First-principles data

| crystal | symmetry | system | experiment | method | remark | cell volume per atom [A^3/atom] |
|---|---|---|---|---|---|---|
| tetragonal Sr3HfTi2O9 | P4/mmm | ε_biax = -1% in the (001) plane | - | PBE | - | 12.8 |
| cubic Mn3GaN | Pm-3m | - | volume 11.85 Å³/atom (diffraction) | rSCAN | doubtful | 12.6 |
| orthorhombic HfSnSe4 | Cmmm | - | - | PBEsol | - | 26.3 |
| cubic BaF2 | Fm-3m | +0.8% uniaxial strain along [111] | unstrained BaF2 (Fm-3m): volume 19.86 Å³/atom (diffraction) | PBE+D3 | - | 20.3 |